First-principles data

Compound & Space group & System & Method & Remark & Result & measured \\
\hline
BaSrMgIn & F4̄3m & - & rMS-RPBEl & - & density of states within about 0.4 eV of the Fermi level 0.783 states/eV per atom & - \\
FeNi₃ & Fmmm & - & r²SCAN & - & volume 10.8 Å³ per atom & FeNi3 (Pm-3m): volume 11.14 Å³/atom (diffraction) \\
ordered Ga₀.₁₂₅Al₀.₈₇₅Sb & P3m1 & Sn_Al defect (site 3 of 7), 1-in-21 replacement & HSE & doubtful: it includes the strain energy of another functional's geometry & substitution energy 1.37 eV & - \\
InCrGaF₆ & C2 & - & DD-RSH-CAM & - & computed widest gap near the Fermi level 6.433 eV; computed gap between filled and empty levels 6.433 eV; largest spin moment on one atom 3.439 μB & - \\
AgZnGa & P3m1 & Ge_Ga defect, 1-in-9 replacement & HSE & doubtful & density of states within about 0.4 eV of the Fermi level 0.310 states/eV per atom & - \\
ZrHf2Se6 & P-31m & - & rMS-RPBEl & doubtful: it includes the strain energy of another functional's geometry & energy of formation -1.29 eV per atom & - \\
L12 TaRh₃ & - & Cu_Ta defect, 1-in-8 replacement & r²SCAN+rVV10 & - & density of states within about 0.4 eV of the Fermi level 0.681 states/eV per atom & - \\
Sr₃SiO & Pnma & As_Si defect, 1-in-8 replacement & GGA-PBEsol & doubtful & net spin moment of the cell 0.254 μB; largest spin moment on one atom 0.005 μB & - \\
CrAsTe & Pca2₁ & (100)-oriented surface, 6.3-Å-thick slab & HSE12 & - & ionization potential 5.61 eV & - \\
double perovskite Sc₂MnNiO₆ & - & (010)-oriented surface, 8.0-Å-thick slab & PBEsol+U & not the ground state & electron affinity 4.87 eV & - \\
MoVS3Se & Cm & sheet, 1 layer & HSE06+D3(BJ) & doubtful: it includes the strain energy of another functional's geometry & energy of formation -0.80 eV per atom & - \\
Y₂Co₅Ni₅ & Pmmm & Pt_Ni defect (next to 4 Co and 4 Ni), 1-in-10 replacement & optB88-vdW & - & density of states within about 0.4 eV of the Fermi level 1.277 states/eV per atom; spin polarisation near the Fermi level -54.62 %; net spin moment of the cell 16.73 μB; largest spin moment on one atom 1.445 μB & - \\